formula, space group, case, functional, volume [Å³/atom], lab value
U2NiZnSn2, P-6m2, +3% biaxial strain in the (0001) plane, SevenNet-l3i5 (machine-learned potential), 20.9, -
Si6CSn4Ge, P1, at 6 GPa, PET-OMAD-S (machine-learned potential), 20.7, -
chalcopyrite CuBSe2, I-42d, +0.5% biaxial strain in the (100) plane, r2SCAN, 17.0, -
CsCl-type FeSi, -, uniaxial [001] strain of -1.5%, N12, 10.4, -
Pd₃Au₂Ga₂, "C2/m, monoclinic", -, HSE06, 16.1, -
CdSn₃O₄, "I4mm, tetragonal", -, r2SCAN+D3(BJ), 16.5, -
TaMoAuAl₅, "Pmm2, orthorhombic", -, r2SCAN, 15.5, -
C₆Al₂Cl₁₀N₂S₄, "P1̄, triclinic", uniaxial [001] strain of +2%, rVV10, 21.7, "unstrained C6Al2Cl10N2S4 (P-1): volume 22.63 Å³/atom (293 K, diffraction)"
Au₄Pd₄Ge, "I4/mmm, tetragonal", -, PBEsol, 15.8, -
LiCdCl3, C2/m, -, rev-vdW-DF2, 24.8, -
CsHBr₂, "I4/mcm, tetragonal", -, MACE-MPA-0 (machine-learned potential), 36.2, -
Cu₂ZnSnS₄, "P4̄2m, tetragonal", -, r2SCAN, 19.8, "Cu2ZnSnS4 (I-4): volume 20.02 Å³/atom (293 K, diffraction)"